DFT results

At the r2SCAN meta-GGA level, ScTiWC3 in P3m1 shows a density of 7.99 g/cc, a formation energy with respect to competing phases of 61 meV/atom, a cohesive energy E$_c$ of 7.18 eV per atom and a DOS(E$_F$) of 0.32 per eV per atom.

At the anisotropic Eliashberg theory in r²SCAN level, Li$_2$ScTiB$_6$ in #156 shows an anisotropic Migdal–Eliashberg critical temperature T$_c$ calculated with r²SCAN of 10.2 K.

According to Eliashberg theory (on r²SCAN's linear response, with PBEsol's spin-orbit correction), HfTa$_2$C$_3$ in #71 has a Sommerfeld coefficient γ (r2SCAN, SOC-corrected where applicable) of 6.21 mJ/(mol K²), an anisotropic Eliashberg Tc with the r2SCAN functional (incl. SOC correction, if any) of 5.7 K, an electron-phonon interaction constant λ of 0.68, a T$_c$ (isotropic Migdal–Eliashberg) of 5.6 K, a r2SCAN pairing gap variation over the Fermi surface, with spin-orbit correction if any of 28 % and a clean-limit London penetration depth (r2SCAN, with any spin-orbit correction) of 38 nm.

At the r2SCAN meta-GGA level, Li$_5$Ni$_4$AlTi$_2$O$_{12}$ in #5 shows a density of 4.72 g/cc, a formation energy with respect to competing phases of 30 meV/atom and a cohesive energy E$_c$ of 5.35 eV per atom.

According to r2SCAN meta-GGA, VMn$_2$Co$_3$Ge$_3$ in #38 has a total magnetic moment per atom of 1.41 Bohr magnetons per atom.

According to an independent-particle absorption spectrum with spin-orbit coupling (r²SCAN, with HSE06's shift), Cd$_{17}$Ge$_2$Te$_{17}$ in #25 (gap: HSE06, wavelength: 589, thickness: 500) has a calculated blueshift of the optical absorption onset from the electronic band gap, spin–orbit effects included of 0.00 eV, a real part of the complex refractive index at 589 nm including spin-orbit effects of 3.24 and a birefringence Δn at 589 nm including spin-orbit coupling of 0.146.

In the lab, MnO (Fm-3m) shows a formation enthalpy of -385.22 kJ/mol (manganosite, 298 K, calorimetry). According to r²SCAN+U, rock-salt MnO in #225 has a ΔH$_f$ of -1.97 eV per atom.

According to r2SCAN meta-GGA, Ti$_2$In$_5$ in #127 has an elastic shear modulus of 50 GPa and a Young's modulus of elasticity of 125 GPa.

According to HSE06 hybrid DFT, Si$_2$(CN$_2$)N$_2$ in #9 has a calculated band gap of 5.99 eV.

At the r2SCAN meta-GGA level, Sr$_3$AgHBrF$_3$ in #59 shows an elastic shear modulus of 22 GPa and a Young's modulus of elasticity of 57 GPa.

At the r²SCAN+rVV10 level, LaBi2 in Cmce shows an average volume per atom of 33.0 Å³ per atom.

At the HSE06, on the structure from r²SCAN level, GdAu$_3$O$_6$ in #164 shows a high-frequency dielectric constant (HSE06) of 5.29.

At the r²SCAN+rVV10 level, ZnCoS2 in R3m shows a bulk elastic modulus of 78 GPa.

At the r²SCAN+U level, Mn$_6$Ti$_5$Ge$_7$O$_{30}$ in #2 shows an average volume per atom of 12.0 Å³ per atom.

At the r2SCAN meta-GGA level, Tb$_4$CuAl$_{12}$ in #229 shows a r2SCAN-calculated λ × mean-squared phonon energy of 180 meV² and an Allen-Dynes logarithmic average frequency ω$_{ln}$ calculated with the r2SCAN functional of 20.8 meV.

At the Boltzmann equation in r²SCAN level, LiLuFeH$_6$ in #216 (temperature: 300) shows an average lattice thermal conductivity at 300 K (r2SCAN) of 6.15 W m⁻¹ K⁻¹, a lowest directional κ$_L$ at 300 K (r2SCAN, phonon BTE) of 6.15 W m⁻¹ K⁻¹, a ratio of largest to smallest principal lattice thermal conductivity at 300 K from the phonon Boltzmann equation at the r²SCAN level of 1.00, a mean relative phonon linewidth at 300 K (r2SCAN) of 3.3 % and a relative coherence contribution to the lattice thermal conductivity at 300 K (BTE, r2SCAN) of 3.00 %.

At the r²SCAN+rVV10 level, MgSn$_3$Ge$_4$Te$_8$ in #160 (remark: without LO-TO splitting) shows a top zone-centre optical mode of 178 cm⁻¹.

At the r2SCAN meta-GGA level, the (01-11) surface of ordered Sr0.5Ca0.5In2As2 in P-3m1 (remark: may be polar) shows an E$_{surf}$ of 0.74 J m-2.

At the r2SCAN meta-GGA level, MgTiNbN$_3$ in #186 shows a ΔH$_f$ of -1.55 eV per atom.

When KBiSe2 (R-3m) is measured, the band gap is 1.09 eV (powder, diffuse reflectance). At the HSE06 hybrid DFT level, KBiSe2 in R-3m shows a calculated band gap of 1.75 eV.

At the r²SCAN, from the Fermi surface level, V$_3$C$_2$P in #194 shows a directionally averaged Drude plasma energy of 4.47 eV.

According to perturbation theory (r²SCAN), CsGaP$_2$ in #67 has a clamped-ion permittivity ε$_∞$ used for AMSET transport calculations of 7.0.

According to GGA-PBEsol, the Li$_3$NiIr$_5$Zn(101) surface in #8 (spin-restricted) has an E$_{surf}$ of 1.98 J m-2.

At the r2SCAN meta-GGA level, Ti4NbC3N2 in Immm shows a total magnetic moment per atom of 0.00 Bohr magnetons per atom.

At the HSE06 hybrid DFT level, TlBa2TaO6 in Fm-3m shows a calculated E$_g$ (direct) of 4.31 eV, a density of 8.45 g/cc and a formation energy with respect to competing phases of -34 meV/atom.

At the r²SCAN+rVV10, from the optical spectrum level, Ge$_5$AsTe$_4$ in #139 shows an intraband plasma energy ħω_p of 4.84 eV.

At the r2SCAN meta-GGA level, TmFe4Si2 (010) in Pnnm shows an E$_{surf}$ of 2.11 J m-2.

At the r²SCAN+rVV10 level, the NaAlTe$_2$(110) surface in #140 shows a VBM depth below vacuum of 4.11 eV.

At the Boltzmann equation in the hybrid HSE06 level, KNi$_2$CoO$_6$ in #63 (temperature: 300) shows an average lattice thermal conductivity at 300 K from the Boltzmann transport equation (HSE06) of 41.68 W m⁻¹ K⁻¹, a lowest directional lattice thermal conductivity at 300 K from the Boltzmann transport equation with HSE06 of 1.93 W m⁻¹ K⁻¹, a ratio of maximum to minimum directional lattice thermal conductivity at 300 K from the Boltzmann transport equation with HSE06 of 34.23, a mean ratio of phonon linewidth to phonon frequency at 300 K from the Boltzmann equation with HSE06 force constants of 0.69 % and an off-diagonal fraction κ$_{OD}$/κ$_L$ at 300 K from phonon Boltzmann transport at the HSE06 level of 1.99 %.

At the r²SCAN+rVV10 level, HgTaSe$_2$ in #187 shows a density of 8.88 g/cc, a formation energy with respect to competing phases of 57 meV/atom, a cohesive energy E$_c$ of 4.27 eV per atom and a DOS(E$_F$) of 0.52 per eV per atom.

At the r2SCAN meta-GGA level, LaSiO in #164 shows an average volume per atom of 20.1 Å³ per atom.

According to Meep, on r²SCAN, NaBaNb$_2$O$_6$ in #225 (gap: HSE06, wavelength: 222, period: 90, width: 27, height: 134) has a wire-grid ER (222 nm) of 30.2 dB and an optical transmittance of the wire grid at a wavelength of 222 nm of 45 %.